Simulation summary

An As atom occupying a S lattice site (site 2 of 2) in ordered CdS0.75Te0.25 (P-4m2, #115) (1 in 12) was studied in r²SCAN, where its lattice constant a equals 4.265 Å, its lattice constant c equals 12.22 Å, its mean distance from the doped site to its 4 nearest neighbours equals 2.576 Å and its change in volume per atom equals 0.648 %.

Within GFN1-xTB (tight binding), a Zn atom occupying a Nb lattice site (7-fold site) in Nb5Se4 (I4/m, #87) (1 in 15) is found to have a density of states within about 0.4 eV of the Fermi level of 1.560 states/eV per atom.

Within r²SCAN, a Ru atom occupying a Ge lattice site in Fe3Ge (Pm-3m, #221) (1 in 8) (remark: doubtful: the k-mesh, or the interpolation on it, may be too coarse) is found to have a lattice constant a of 3.662 Å, a mean distance from the doped site to its 12 nearest neighbours of 2.620 Å and a change in volume per atom of -0.355 %.

Ir2AuZn3 (P2/m, #10) was studied in vdW-DF-C09, where its volume equals 14.0 Å³ per atom.

La2NiSn4 (Amm2, #38) was studied in PET-OMat-S (machine-learned potential), where its energy of formation equals -0.68 eV per atom.

Within LDA, a sheet of NbCoTe2 (P3m1, #156) (1 layer) (remark: doubtful) is found to have an electron affinity of 4.74 eV.

Cu4MnSe4 (I-42m, #121) was studied in PET-OMat-S (machine-learned potential), where its bulk modulus equals 62 GPa.

The (10-10) surface of ScAg2InO4 (P-3m1) (5.6 Å film) was studied in HSE, where its surface energy equals 0.68 J/m².

NbS2F2 (P-1, #2) was studied in HISS, where its mean electron mass equals 2.19 electron masses.

BeZnSe2 (Pmc21, #26) was studied in r²SCAN, where its energy of formation equals -0.87 eV per atom.

A sheet of CaSb2F12 (C2, #5) (2 layers) was studied in rVV10, where its cleavage energy equals 0.22 J/m².

Within r²SCAN, a (11-20)-oriented surface of Co2PtNiCu4 (P3m1, #156) (3.8 Å film) is found to have a surface energy of 1.98 J/m².

Within r²SCAN, a (11-20)-oriented surface of MgBeZn2Te4 (P3m1, #156) (4.2 Å film) is found to have an ionization potential of 6.04 eV.

A (0001)-oriented surface of Ag6Al (R-3, #148) (4.7 Å film) was studied in LDA (remark: doubtful: it includes the strain energy of another functional's geometry), where its surface energy equals 1.30 J/m².

Within GGA-PBEsol, Mg3La4Y (P4/mmm, #123) is found to have an elastic constant C33 of 44.13 GPa, an elastic constant C44 of 34.70 GPa, a Poisson's ratio (Hill average) of 0.262, a longitudinal speed of sound in a polycrystal of 3.596 km/s, a transverse speed of sound in a polycrystal of 2.043 km/s and an elastic Debye temperature of 215.8 K.

Within GGA-PBEsol, PdAu4In2 (Cmmm, #65) is found to have a density of states within about 0.4 eV of the Fermi level of 0.366 states/eV per atom.

Within GGA-PBEsol, a Be atom occupying a Fe lattice site (next to 4 Fe and 4 Ga) in D03 Fe3Ga (1 in 24) is found to have a density of states within about 0.4 eV of the Fermi level of 0.920 states/eV per atom, a spin polarisation near the Fermi level of -22.70 %, a net spin moment of the cell of 44.36 μB and a largest spin moment on one atom of 2.392 μB.

Within PET-OMat-S (machine-learned potential), Ru5Pt3Al8 (Pm-3m, #221) is found to have a bulk modulus of 196 GPa.

VPt8 (I4/mmm, #139) was studied in GGA-PBEsol, where its elastic constant C33 equals 385.0 GPa, its elastic constant C44 equals 127.6 GPa, its Poisson's ratio (Hill average) equals 0.343, its longitudinal speed of sound in a polycrystal equals 4.562 km/s, its transverse speed of sound in a polycrystal equals 2.229 km/s and its elastic Debye temperature equals 304.1 K.

Within rev-vdW-DF2, a (0 1 0)-oriented surface of ZrPdSn (Pnma, #62) (6.8 Å film) is found to have a work function of 4.58 eV.

Cd2Au2InSn (P-4m2, #115) was studied in revTPSS (remark: doubtful: it includes the strain energy of another functional's geometry), where its energy of mixing from CdAuSn and CdAuIn in the F-43m structure equals 2.139 meV/atom.

A neutral vacancy on the Mo sublattice (next to 2 Mo and 6 Nb) in Nb3Mo5 (Im-3m, #229) (32-atom cell, Nb-rich) was studied in r²SCAN+SOC (remark: doubtful), where its defect formation energy equals 3.13 eV.

α-Ta2C was studied in AM05, where its density of states within about 0.4 eV of the Fermi level equals 0.283 states/eV per atom.

A neutral Ge vacancy in A15 V3Ge (Pm-3n) (32-atom cell, V-rich) was studied in OFR2 (remark: doubtful: it includes the strain energy of another functional's geometry), where its defect formation energy equals 3.47 eV.

Within LDA, a sheet of NbMoS4 (Cm, #8) (1 layer) is found to have a work function of 6.24 eV.

Measurements on LiCoO2 (R-3m) find a volume of 8.06 Å³/atom (diffraction). Within PET-OMat-S (machine-learned potential), LiCoO2 (P63/mmc) is found to have a volume of 8.3 Å³ per atom.

Within GGA-PBEsol, Rh2InP (Pmmn, #59) is found to have a lowest optical phonon at the zone centre (negative if imaginary) of 84.52 cm⁻¹.

A neutral Al vacancy (4-fold site) in Ti2CoAl2 (I4mm) (25-atom cell, from the pure elements) was studied in r²SCAN, where its defect formation energy equals 3.41 eV.

Within TASK, a sheet of Ca2CdI6 (C2/m, #12) (2 layers) is found to have an electron affinity of 3.14 eV.

A (1 1 0)-oriented surface of Cs3BP2 (C2/c, #15) (13.2 Å film) was studied in r²SCAN, where its surface energy equals 0.20 J/m².

A (1 1 0)-oriented surface of ZrTi2Nb2N5 (I4mm, #107) (6.5 Å film) was studied in HSE, where its work function equals 2.68 eV.

A W atom occupying an Au lattice site in L12 Au3Cu (1 in 24) was studied in r²SCAN, where its lattice constant a equals 4.008 Å, its mean distance from the doped site to its 12 nearest neighbours equals 2.780 Å and its change in volume per atom equals -0.270 %.